DFT results

[DFT (PBEsol)] zincblende aluminum phosphide [F4̄3m], uniaxially strained by +1% along [111]: K0 = 85 GPa; vs experimental value: unstrained AlP (F-43m): bulk modulus 95 GPa
[PET-OMAD-S (machine-learned potential)] NbTaSi [P3m1]: K0 = 167 GPa
[DFT (PBEsol)] GaYN₂ [P4̄m2], -3% (001) biaxial strain: K0 = 151 GPa
[PET-OMAD-S (machine-learned potential)] LiMg2Ag3 [P-3m1]: K0 = 60 GPa
[DFT (PBEsol)] Heusler InNi₂Zr: K0 = 157 GPa
[DFT (PBEsol)] rock-salt LaAs [Fm-3m]: K0 = 71 GPa; vs experimental value: bulk modulus 92 GPa
[PET-OMat-S (machine-learned potential)] GaRhRuNb [P4mm]: K0 = 203 GPa
[DFT (PBEsol)] Cd₂STe [P4̄m2], -0.75% (001) biaxial strain: K0 = 51 GPa
[DFT (PBEsol)] 4H-gold: K0 = 174 GPa; vs experimental value: Au (fcc, Fm-3m): bulk modulus 167 GPa (commercial purity)
[PET-OMAD-S (machine-learned potential)] fergusonite LaNbO4 [C2/c], at 8 GPa: K0 = 158 GPa; vs experimental value: LaNbO4 (C2/c) at ambient pressure: bulk modulus 111 GPa
[DFT (PBEsol)] rocksalt titanium carbide: K0 = 267 GPa; vs experimental value: bulk modulus 240 GPa
[PET-OMAD-S (machine-learned potential)] AgK₂P [Cmcm]: K0 = 24 GPa
[PBE+D3(BJ)] 1T-tin diselenide [P3̄m1]: K0 = 35 GPa
[PET-MAD-S 1.6 (machine-learned potential)] HfWSi [P3m1]: K0 = 155 GPa
[DFT (PBEsol)] Ti2Cd [I4/mmm]: K0 = 104 GPa
[DFT (PBEsol)] rocksalt calcium telluride, -1% (001) biaxial strain: K0 = 44 GPa; vs experimental value: unstrained CaTe (Fm-3m): bulk modulus 42 GPa (powder)